First-principles data

r2SCAN meta-GGA run on Sr3Fe2O7 in I4/mmm, #139 finished: ρ = 5.48 g/cm³, decomposition energy (negative if stable) = 0 meV per atom, cohesive energy of the solid = 5.31 eV atom⁻¹, density of states at the Fermi level = 0.12 per eV per atom
r2SCAN meta-GGA run on Li2CrO4 (lithium chromate) in Cmcm, #63 finished: formation energy per atom = -2.12 eV atom⁻¹ [measured: Li2CrO4 (R-3): formation enthalpy -1389 kJ/mol (298.15 K, National Bureau of Standards evaluation of thermochemical measurements)]
r2SCAN+U run on Co2FeSb3O12 in P2_1/c, #14 finished: ρ = 6.17 g/cm³, decomposition energy (negative if stable) = 24 meV per atom
r2SCAN+rVV10 run on KNiPO4·H2O in Pmn2_1, #31 finished: largest local moment = 1.66 Bohr magnetons, saturation magnetic polarisation Js = 0.00 T, energy of the lowest non-ferromagnetic order relative to the ferromagnetic state = -4 meV per magnetic atom
r2SCAN meta-GGA run on TaNbCN in R3m, #160 finished: ρ = 11.28 g/cm³, cohesive energy of the solid = 7.63 eV atom⁻¹, density of states at the Fermi level = 0.27 per eV per atom
r2SCAN meta-GGA run on Ba2HfOF6 in C2/c, #15 finished: calculated band-gap energy = 4.91 eV
r2SCAN meta-GGA run on CaMnSiO4 in Pnma finished: largest local moment = 4.22 Bohr magnetons, saturation magnetic polarisation Js = 0.00 T, energy of the lowest non-ferromagnetic order relative to the ferromagnetic state = -8 meV per magnetic atom
GGA-PBE run on NaGdSe2 in R-3m, #166 finished: magnetic moment = 0.00 μB/atom
GGA-PBE run on FeHfTa2O8 in P2, #3 finished: formation energy per atom = -2.67 eV atom⁻¹
GGA-PBE run on GdAu2In in Fm-3m, #225 finished: magnetic moment = 0.00 μB/atom
r2SCAN+D4 run on BiXeF7 in P2_1/m, #11 finished: cell volume per atom = 20.4 Å3/atom
HSE06 hybrid DFT run on Y2Te3 (yttrium(III) telluride) in P-3m1, #164 finished: calculated band-gap energy = 1.49 eV
HSE06 hybrid DFT run on TlRhF4 in C2/c, #15 finished: calculated band-gap energy = 2.62 eV
GGA-PBE run on perovskite KUO3 finished: magnetic moment = 0.00 μB/atom
HSEsol run on KBa3GeCl3 in Pm-3m, #221 finished: ρ = 3.87 g/cm³, decomposition energy (negative if stable) = 26 meV per atom
rev-vdW-DF2 run on LiGe2ICl4 in C2, #5 finished: magnetic moment = 0.00 μB/atom
r2SCAN+rVV10 run on ordered Mg0.25Hg0.75Se in R3m, #160 finished: ρ = 6.92 g/cm³, cohesive energy of the solid = 2.38 eV atom⁻¹, density of states at the Fermi level = 0.003 per eV per atom
r2SCAN meta-GGA run on Hf2MnIn in Fm-3m, #225 finished: magnetic moment = 0.00 μB/atom
r2SCAN+rVV10 run on Ta2NbB3S2 in P3m1 finished: cell volume per atom = 13.6 Å3/atom
r2SCAN meta-GGA run on Mg (magnesium) in I4/mmm, #139 finished: cell volume per atom = 22.5 Å3/atom [measured: Mg (P63/mmc): volume 23.79 Å³/atom (diffraction)]
r2SCAN+rVV10 run on Ni2SBr2 in P-3m1, #164 finished: ρ = 5.35 g/cm³, decomposition energy (negative if stable) = 33 meV per atom, cohesive energy of the solid = 3.76 eV atom⁻¹
r2SCAN+rVV10 run on CrO(SO4) in P-1 finished: formation energy per atom = -1.72 eV atom⁻¹
r2SCAN+rVV10 run on Na2LiBe3As3 in R3m, #160 finished: formation energy per atom = -0.51 eV atom⁻¹
r2SCAN+U run on CoTeO4 in P2_1/c, #14 finished: magnetic moment = 0.00 μB/atom